Simulation summary

WTiSi2 [#187], Mn replacing W, on 1 of 9 sublattice sites | PBE | unit-cell parameter a: 2.955 Å | lattice constant c: 7.843 Å | mean dopant-site bond length (CN = 6): 2.471 Å | relative change in volume per atom: -1.125 %
CuCdAsBr, 2D sheet | PBEsol | unit-cell parameter a: 3.905 Å | z_max − z_min of the atomic positions: 4.165 Å
marcasite-type RuSb2 [Pnnm], under +0.8% of biaxial strain in the (001) plane | PBE | unit-cell parameter a: 6.067 Å | unit cell dimension b: 6.798 Å | lattice constant c: 3.211 Å [experiment: RuSb2 (Pnnm): a = 5.951, b = 6.674, c = 3.179 Å (X-ray diffraction, on the paper's own axes)]
SrSi2 [Fddd] | r2SCAN | unit-cell parameter a: 6.290 Å | unit cell dimension b: 6.297 Å | lattice constant c: 13.83 Å | ρ: 3.487 g cm⁻³ | average nearest-neighbor distance: 2.613 Å | avg. distance from Sr to its 12 NNs: 3.302 Å [experiment: SrSi2 (phase not stated): density 3.35 g/cm³ (cubic)]
RuNiSi2 [#4] | PBEsol | unit-cell parameter a: 4.559 Å | unit cell dimension b: 4.602 Å | lattice constant c: 4.560 Å | ρ: 7.495 g cm⁻³ | average nearest-neighbor distance: 2.368 Å | interaxial angle β in the conventional cell: 90.03 degrees
Hg2SSe [P3m1] | PBE | unit-cell parameter a: 4.336 Å | lattice constant c: 7.100 Å | ρ: 7.358 g cm⁻³ | average nearest-neighbor distance: 2.630 Å | minimum interatomic distance: 2.603 Å
β-Ag2Te | PBEsol | unit-cell parameter a: 7.840 Å | unit cell dimension b: 4.403 Å | lattice constant c: 8.995 Å | ρ: 8.708 g cm⁻³ | average nearest-neighbor distance: 2.823 Å | interaxial angle β in the conventional cell: 122.5 degrees [experiment: a = 8.162, b = 4.467, c = 8.973 Å (monoclinic beta phase, P21/c setting, on the paper's own axes), density 8.4 g/cm³ (hessite, monoclinic, specific gravity of mineral)]
PdNiGaAl [#99] | PBEsol | unit-cell parameter a: 2.942 Å | lattice constant c: 6.000 Å | ρ: 8.371 g cm⁻³ | average nearest-neighbor distance: 2.523 Å | minimum interatomic distance: 2.488 Å
CuI [P3m1], Se substituting for I (site 3 of 6), 1 in 18 | PBE+D3(BJ) | unit-cell parameter a: 4.065 Å | lattice constant c: 21.10 Å | mean dopant-site bond length (CN = 4): 2.392 Å | relative change in volume per atom: -1.235 %
CdI2-type MgBr2 [P-3m1] | PBE+D3(BJ) | unit-cell parameter a: 3.814 Å | lattice constant c: 6.263 Å | ρ: 3.875 g cm⁻³ | average nearest-neighbor distance: 2.670 Å | avg. distance from Br to its 3 NNs: 2.670 Å [experiment: a = 3.81, c = 6.26 Å (powder X-ray diffraction), density 3.855 g/cm³ (calculated X-ray density)]
chalcopyrite CdGeAs2 [I-42d] | PBEsol | unit-cell parameter a: 5.940 Å | lattice constant c: 11.33 Å | ρ: 5.564 g cm⁻³ | average nearest-neighbor distance: 2.494 Å | minimum interatomic distance: 2.451 Å [experiment: a = 5.943 Å, density 5.6 g/cm³ (crystalline state)]
HfMoSe4 [#164], Sb replacing Se (site 2 of 4), 12.5% Sb doping | PBE+D3(BJ) | unit-cell parameter a: 3.409 Å | lattice constant c: 26.18 Å | mean dopant-site bond length (CN = 3): 3.068 Å | relative change in volume per atom: 0.472 %
GeSi3 [#156], P replacing Si (site 5 of 9), on 1 of 27 sublattice sites | r2SCAN | unit-cell parameter a: 3.876 Å | lattice constant c: 18.97 Å | mean dopant-site bond length (CN = 4): 2.368 Å | relative change in volume per atom: -0.563 %
Ga3Al2As2Sb3 [#8] | r2SCAN | unit-cell parameter a: 7.304 Å | unit cell dimension b: 4.217 Å | lattice constant c: 17.41 Å
MnZnAl4Te8 [P1] | PBEsol | unit-cell parameter a: 5.890 Å | unit cell dimension b: 7.348 Å | lattice constant c: 11.11 Å
Co2Pd [#71] | PBEsol | unit-cell parameter a: 2.590 Å | unit cell dimension b: 3.495 Å | lattice constant c: 7.918 Å | ρ: 10.39 g cm⁻³ | average nearest-neighbor distance: 2.487 Å | minimum interatomic distance: 2.455 Å
Ge2SbGaTe5 [P3m1], As substituting for Te (next to 3 Ga), 5% As | rev-vdW-DF2 | unit-cell parameter a: 4.180 Å | lattice constant c: 16.75 Å | mean dopant-site bond length (CN = 3): 2.520 Å | relative change in volume per atom: -0.777 %
YScInN3 [I4mm], O substituting for N (next to 4 In, 1 Sc and 1 Y), 3.7% O | PBEsol | unit-cell parameter a: 3.319 Å | lattice constant c: 13.91 Å | mean dopant-site bond length (CN = 6): 2.387 Å | relative change in volume per atom: -0.097 %
InAlAs2 [#1] | r2SCAN | unit-cell parameter a: 4.148 Å | unit cell dimension b: 6.821 Å | lattice constant c: 11.00 Å
Pt2CuAl6 [P-3m1] | r2SCAN | unit-cell parameter a: 4.110 Å | lattice constant c: 10.27 Å
AgAl [#156], Au replacing Ag (site 1 of 4), on 1 of 16 sublattice sites | PBEsol | unit-cell parameter a: 2.879 Å | lattice constant c: 18.23 Å | mean dopant-site bond length (CN = 12): 2.881 Å | relative change in volume per atom: 0.027 %
ZrTi3O8 [#21], N replacing O (site 2 of 3), on 1 of 24 sublattice sites | PBE | unit-cell parameter a: 5.458 Å | unit cell dimension b: 10.02 Å | lattice constant c: 5.471 Å | mean dopant-site bond length (CN = 3): 2.079 Å | relative change in volume per atom: 0.373 %
scheelite-type HfGeO4 | PBEsol | unit-cell parameter a: 4.867 Å | lattice constant c: 10.48 Å | ρ: 8.432 g cm⁻³ | average nearest-neighbor distance: 1.849 Å | avg. distance from Hf to its 8 NNs: 2.185 Å [experiment: a = 4.862 Å (scheelite, X-ray diffraction)]
ZrNbBSi [#160] | PBE | unit-cell parameter a: 3.405 Å | lattice constant c: 18.76 Å | ρ: 5.898 g cm⁻³ | average nearest-neighbor distance: 2.420 Å | minimum interatomic distance: 2.328 Å